Calculated properties

## Rb₂RuCl₄Br₂ (I4/mmm)
PBEsol results
V/N: 27.8 Å³ per atom

## MgZn₄S₄Se (Imm2)
HSE06 results
V/N: 21.1 Å³ per atom

## TiPtNiZn (I-4m2)
SevenNet-0 (machine-learned potential) results
remark: doubtful: it relaxed to a cell whose proportions differ from the given one's by over 8%
V/N: 14.0 Å³ per atom

## NaPrO2 (I41/amd)
PET-OMat-S (machine-learned potential) results
V/N: 16.2 Å³ per atom

## In₃GaTeSeS₂ (Pm)
AM05 results
V/N: 26.0 Å³ per atom

## K2PtCl6-type Rb₂HfCl₆
PBEsol results
V/N: 28.6 Å³ per atom

## LaLuB4C4 (P4/m)
r2SCAN results
V/N: 10.7 Å³ per atom

## ScBi₂AlO₆ (P2₁/c)
MACE-MPA-0 (machine-learned potential) results
V/N: 12.3 Å³ per atom

## Y₄SiPTe₂ (P2/m)
r2SCAN results
V/N: 26.7 Å³ per atom

## TaTiCoRu₅ (Pm)
SevenNet-0 (machine-learned potential) results
V/N: 14.3 Å³ per atom

## TaPd₃ (Pmmn)
r2SCAN results
V/N: 15.2 Å³ per atom
measured: TaPd3 (I4/mmm): volume 15.01 Å³/atom (diffraction)

## Ti₂TaGe₆ (C222)
PBEsol results
V/N: 15.6 Å³ per atom

## Al₃GaSe₆ (Cm)
HSE06 results
V/N: 28.0 Å³ per atom

## LaFeIrSi₂ (I-4m2)
PET-OMat-S (machine-learned potential) results
V/N: 17.1 Å³ per atom

## Ca₂Ru₄B₂Sn₃Si (I4mm)
PBEsol results
V/N: 17.3 Å³ per atom

## BaPt₂P (Fddd)
PET-MAD-S 1.6 (machine-learned potential) results
V/N: 26.3 Å³ per atom

## Sr₂Te₃Se (P1)
r2SCAN results
V/N: 35.1 Å³ per atom

## Ta₃Ru₄Ga (C2/m)
PET-MAD-S 1.6 (machine-learned potential) results
remark: doubtful
V/N: 15.3 Å³ per atom

## K₂AgSb (Cmcm)
HSE06 results
V/N: 34.9 Å³ per atom
measured: K2AgSb (C2221): volume 33.97 Å³/atom (diffraction)

## In₂TeSe (R-3m)
PET-MAD-S 1.6 (machine-learned potential) results
V/N: 27.8 Å³ per atom

## Mg4HgPbSe4Te2 (Cm)
PBEsol results
V/N: 30.3 Å³ per atom

## Mg₂Cd₃STe₄ (R3m)
PBEsol results
V/N: 31.6 Å³ per atom

## ZrTiGe (P-62m)
SevenNet-l3i5 (machine-learned potential) results
V/N: 18.7 Å³ per atom

## Sc₄Li₃AgSe₈ (I-4)
PET-OMat-S (machine-learned potential) results
V/N: 21.4 Å³ per atom

## Hf3TiBi4 (Pmmn)
r²SCAN+D3(BJ) results
V/N: 26.0 Å³ per atom

## Sr₃Mg₂Al₄ (C2/m)
PBEsol results
V/N: 27.4 Å³ per atom

## HgZnCd₂S₄ (Amm2)
Stillinger-Weber (force field) results
V/N: 23.6 Å³ per atom

## BeCd₃Te₃Se (R3m)
r²SCAN-L results
V/N: 30.3 Å³ per atom

## Ca₂H₃F (Pmc2₁)
HSE06 results
V/N: 12.4 Å³ per atom

## VRh (P4/mmm)
MACE-MPA-0 (machine-learned potential) results
V/N: 13.7 Å³ per atom
measured: volume 13.58 Å³/atom (diffraction)

## MgLu₂B₆ (P6/mmm)
PET-MAD-S 1.6 (machine-learned potential) results
V/N: 10.6 Å³ per atom

## Hf₂SeS₃ (Pm)
PET-OMat-S+D3(BJ) (machine-learned potential) results
V/N: 22.6 Å³ per atom